Computed values

Experimentally, AlN (F-43m) has a highest zone-centre phonon of 646 cm⁻¹ (film, infrared spectroscopic ellipsometry).
Q: What does GGA-PBEsol give for 2H-aluminum nitride (+2% [0001] uniaxial strain) (remark: without LO-TO splitting)?
A: The ω_max(Γ) is 701 cm^-1.

Experiment gives unstrained GaP (zincblende, F-43m) a highest zone-centre phonon of 365 cm⁻¹ (quoted experimental phonon frequency).
Task: estimate the LDA result for zinc-blende GaP (F-43m) (+2% biaxial strain in the (110) plane, other dimensions held) (remark: without LO-TO splitting).
Answer: ω_max(Γ) 354 cm^-1

Q: What does PET-OMat-S (machine-learned potential) give for B2 TiRu (-2.4% [110] uniaxial strain) (remark: without LO-TO splitting)?
A: The ω_max(Γ) is 229 cm^-1.

Q: What does PET-OMat-S (machine-learned potential) give for Al5P2As3 (R3m) (remark: without LO-TO splitting)?
A: The ω_max(Γ) is 444 cm^-1.